DFT results

Task: estimate the GGA-PBE result for the niobium technetium silicide NbTc2Si (Fm-3m).
Answer: density 8.97 g/cm³, energy above competing phases 48 meV/atom, cohesive energy 6.77 eV/atom and states at Fermi level 0.71 per eV per atom

Task: estimate the r2SCAN+rVV10 result for Sr3Sc2O5I2 (Cmcm).
Answer: volume 19.6 Å³ per atom

Task: estimate the r2SCAN+rVV10 result for the cesium sodium telluride CsNaTe (Pnma).
Answer: magnetic moment 0.00 μB per atom

Q: What does r2SCAN meta-GGA give for the zinc beryllium telluride ZnBe3Te4 (P-43m)?
A: The hole mass in the heaviest direction is 0.473 mₑ, the holes' distance to the next band at their edge is 0.00 eV and the complexity factor of the electrons is 0.9.

Task: estimate the GGA-PBEsol result for SrIn2 (P63/mmc).
Answer: phonon-limited resistivity at 300 K along the best direction 25.34 μΩ cm, ratio of the highest to the lowest resistivity by direction 2.54, phonon-limited resistivity at 77 K by Ziman's formula 6.46 μΩ cm, rise of the phonon-limited resistivity with temperature at 300 K 0.345 % per K, Drude lifetime of the electrons at 300 K 32.6 fs and plasma energy in PBEsol 2.17 eV

Q: What does r2SCAN meta-GGA give for NaCaVO4 (Cmcm)?
A: The volume is 13.8 Å³ per atom.
Experiment gives it a volume of 13.80 Å³/atom (diffraction).

Q: What does r2SCAN meta-GGA give for AcBiO2Se (Cm)?
A: The static dielectric constant is 54.5.

Q: What does r2SCAN meta-GGA give for Rb2Al2O(BO3)2 (P312)?
A: The magnetic moment is 0.00 μB per atom.

Q: What does r2SCAN meta-GGA give for alpha-magnesium diphosphate?
A: The static dielectric constant is 6.5.
As measured, Mg2P2O7 (P21/c) has a static permittivity of 6.1 (α, ceramic, microwave frequency).

Q: What does HSE06 hybrid DFT give for the sodium indium selenide NaInSe2 (R-3m)?
A: The computed band gap is 1.84 eV.

Q: What does DD-r2SCANH with spin-orbit coupling give for Ba2YTiO5(OH) (Cm)?
A: The excess of the least direct gap over the band gap by DD-r2SCANH is 0.03 eV.

Q: What does GGA-PBEsol give for the lanthanum rhenium silicide LaReSi (P4/nmm)?
A: The density is 9.41 g/cm³ and the states at Fermi level is 0.78 per eV per atom.